## MoVS4 (space group P-3m1), neutral S vacancy (site 4 of 4), 48-atom cell, from the pure elements
MACE-MPA-0 (machine-learned potential) results
remark: doubtful: it includes the strain energy of another functional's geometry
ΔEf: 2.17 eV

## Y4AsO4Cl (space group P2/m), neutral Y vacancy (site 2 of 2), 30-atom cell
r²SCAN results
calculated largest eigenvalue gap in the neighborhood of the Fermi level: 1.060 eV
calculated gap between the highest occupied and lowest unoccupied levels: 0.618 eV

## TaMoN2 (space group P-3m1), (10-10) surface, 7.5 Å film
optB88-vdW results
remark: doubtful: it includes the strain energy of another functional's geometry
surface formation energy: 2.37 J m-2

## Cu3Al2 (space group C2/m), (001) surface, 15.5 Å film
r²SCAN results
electron work function: 4.45 eV

## Pb2SnS2Se (space group P3m1)
HSE06@PBE results
calculated largest eigenvalue gap in the neighborhood of the Fermi level: 0.476 eV
calculated gap between the highest occupied and lowest unoccupied levels: 0.476 eV

## ZrVSi4 (space group F222)
r²SCAN results
unit-cell parameter a: 4.847 Å
b: 8.379 Å
lattice parameter c: 8.639 Å
crystal density: 4.818 g/cm³
average nearest-neighbor distance: 2.553 Å
average nearest-neighbor distance around Zr (CN = 10): 2.719 Å

## Ag2Bi2SeS3 (space group R-3m)
PET-OMat-S (machine-learned potential) results
elastic constant C44: 9.64 GPa
maximum phonon frequency at Γ (simulation cell): 223.3 cm⁻¹
ν (Hill average): 0.382
longitudinal sound velocity vl (polycrystalline): 3.252 km/s
isotropic aggregate VS: 1.422 km/s
elastic-constant Debye temperature TD: 167.4 K

## MgZn4S5 (space group Imm2)
MACE-MPA-0 (machine-learned potential) results
K0: 68 GPa

## GeSnO4 (space group Cmmm), Cl_O (next to 2 Ge and 1 Sn), 1 in 16
PBE+D3(BJ) results
calculated largest eigenvalue gap in the neighborhood of the Fermi level: 0.440 eV
calculated gap between the highest occupied and lowest unoccupied levels: 0.000 eV

## BiSbSeTe2 (space group P2_1/m), 2D sheet, 1 layer
MACE-MPA-0+D3(BJ) (machine-learned potential) results
cleavage energy: 0.45 J m-2

## PbO-type iron(II) telluride, 2D sheet, 2 layers
PBE+D3(BJ) results
cleavage energy: 0.62 J m-2

## BiSbSe3 (space group R3m), 2D sheet, 1 layer
DFT-LDA results
ionization potential: 5.86 eV

## CdMnSe2 (space group R3m)
MACE-MPA-0+D3(BJ) (machine-learned potential) results
formation energy from the elements: -0.51 eV per atom

## PdPtTe2 (space group P-3m1)
GGA-PBEsol results
formation energy from the elements: -0.31 eV per atom

## WMo3S2Te6 (space group P-6m2), I_S, 1 in 6
rev-vdW-DF2 results
substitution energy E_sub: 1.04 eV

## B2 CoTi (space group Pm-3m), (110) surface, 6.3 Å film
GGA-PBE results
net magnetic moment μ: 0.03 μ_B/atom

## Bi3SbTe6 (space group Cm)
r²SCAN+D3(BJ) results
average interlayer spacing: 10.43 Å

## Pt3SSe5, sheet
GGA-PBEsol results
remark: doubtful
ionization potential: 5.90 eV

## mackinawite (iron(II) sulfide) (space group P4/nmm), 2D sheet, 5 layers
r²SCAN+rVV10 results
remark: doubtful
density of states within about 0.2 eV of the Fermi energy: 0.485 states/eV per atom

## anatase hafnia (space group I4_1/amd)
r²SCAN results
remark: doubtful: it includes the strain energy of another functional's geometry
formation energy from the elements: -3.90 eV per atom
experiment: HfO2 (phase not stated): formation enthalpy -3.955 eV/atom (298.15 K, combustion calorimetry)

## Ti2NbVO8 (space group Cmm2)
SevenNet-l3i5 (machine-learned potential) results
mean atomic volume: 11.2 Å³ per atom

## ReMoS2Se2 (space group C2/m), 2D sheet, 1 layer
optB86b-vdW results
remark: doubtful: it includes the strain energy of another functional's geometry
formation energy from the elements: -0.49 eV per atom

## 1T-platinum disulfide, 2D sheet, 1 layer
rev-vdW-DF2 results
EA: 4.78 eV

## yttrium niobate (space group P2/c), V_Nb[0], 24-atom cell
GGA-PBEsol results
mean outward displacement of first-shell atoms from the defect site: 0.243 Å
maximum atomic displacement in the host lattice: 0.658 Å

## aluminum tantalate (space group Cmmm)
r²SCAN results
mean atomic volume: 10.3 Å³ per atom
experiment: AlTaO4 (C2/m): volume 11.73 Å³/atom (diffraction)

## ZrSnS4 (space group P2/m), sheet, 1 layer
PBE+D3(BJ) results
cleavage energy: 0.35 J m-2

## lithium bismuthate (space group R-3c), (11-20) face, 10.8 Å film
GGA-PBEsol results
average nearest-neighbor distance: 1.958 Å
distance between the top and bottom atomic planes of the slab: 10.22 Å
minimum distance between any two atoms: 1.869 Å

## W2MoGe2Si4 (space group Imm2), (110) face, 9.3 Å film
GGA-PBE results
electron work function: 4.61 eV

## Cs2ScInF6 (space group Fm-3m)
PET-MAD-S 1.6 (machine-learned potential) results
formation energy from the elements: -3.33 eV per atom

## ScInN2 (space group R-3m), (10-10) surface, 5.6 Å film
GGA-PBEsol results
electron work function: 4.64 eV

## Sn2S3Se, neutral Se vacancy in a sheet, 36-atom cell
GGA-PBE results
ionization potential: 5.82 eV

## zircon-type yttrium orthovanadate, (110) face, 10.1 Å film
WC results
EA: 4.63 eV